Crystal; Space group; Case; Method; Remark; Computed band gap [eV]; experimental value
LiSbTe2; P-3m1; -; HSE06 hybrid DFT; -; 1.00; -
GdCu8Mg3Si4PTe3Se12; Pm; -; HSEsol; -; 1.81; -
MoZn4In7Sn4Sb15Br; P1; -; r2SCANh; -; 0.36; -
CdZn3Sn4N8; P-4; -; HSE06 hybrid DFT; -; 1.03; -
calcite-type GaBO3; R-3c; -; r2SCAN0; -; 7.82; -
V2O5; C2/m; -; HSE06 hybrid DFT; -; 3.64; V2O5 (Pmmn): band gap = 2.23 eV
LiWAsO6; P42nm; -; DD-r2SCANH with spin-orbit coupling; -; 4.08; -
SnNb2SeS4; P-1; -; r2SCAN+rVV10; -; 0.00; -
ScGaO3; Pna21; -; HSE06 hybrid DFT; -; 5.37; -
Cs13NaMgGe16; P21/c; -; HSE06 hybrid DFT; -; 1.88; -
Li2MgCl4; Fd-3m; -; HSE06 hybrid DFT; -; 6.88; -
Li2TeCl6; P-31m; -; HSE06 hybrid DFT; -; 3.42; -
Dy2O3; Ia-3; -; DD-r2SCANH; 4f levels left out; 6.62; band gap = 5.0 eV
Ce2Y2FeCo3Si4; Cmm2; -; HSE06 hybrid DFT; -; 0.00; -
Sc2CoNi2Si; C2/m; -; r2SCAN meta-GGA; -; 0.00; -
Sr2CuH5; Ama2; -; HSE06 hybrid DFT; -; 2.91; -
Nb7V8O28(PO4); P1; -; r2SCAN+U; -; 0.97; -
Hf7Sn2N6; P-6m2; -; r2SCAN meta-GGA; -; 0.00; -
Be50C19N8; P-31m; -; r2SCAN meta-GGA; -; 1.67; -
Cu4Ga3AlTe8; P-4; -; HSE06 hybrid DFT; -; 1.51; CuAl0.25Ga0.75Te2 (alloy, I-42d): band gap = 1.34 eV (nanostructure)
Cs2WO4; Pnma; start: r²SCAN; GW (G₀W₀@r2SCAN); -; 7.47; -
Co(SCN)2; C2/m; -; HSE06 hybrid DFT; -; 1.90; band gap = 3.2 eV (powder, diffuse reflectance)
Hg2In30O46(O2); P1; -; HSE06 hybrid DFT; -; 1.74; -
Sr2PdSe; R-3m; -; r2SCANh; -; 1.20; -
HfSi3S8; P21; -; HSE06 hybrid DFT; -; 2.35; -
Ga2MoO6; P42/mnm; -; HSE06 hybrid DFT; -; 2.00; -
GaAsO4; Imma; -; HSE06 hybrid DFT; -; 4.69; -
Ba7Ta6O21; C2/m; -; r2SCAN meta-GGA; -; 0.00; -
hexagonal GaS; -; -; HSE06 hybrid DFT; -; 2.31; band gap = 2.5 eV
V4C2H; P-3m1; -; r2SCAN meta-GGA; -; 0.00; -
Rb(HNO3)2(NO3); P1; -; r2SCAN+rVV10; -; 3.27; -
La4ZnO4TeSe2; I-4m2; -; evGW0; -; 3.50; -